HSE06+D3 predicts that BiBaO2Cl in Cmcm has a calculated band gap of 4.42 eV. Experimentally, BiBaO2Cl (Cmcm) has a band gap of 3.71 eV (powder, UV-vis diffuse reflectance).

r²SCAN+rVV10 predicts that Ta9C3P2S3 in P3m1 has a calculated band gap of 0.00 eV.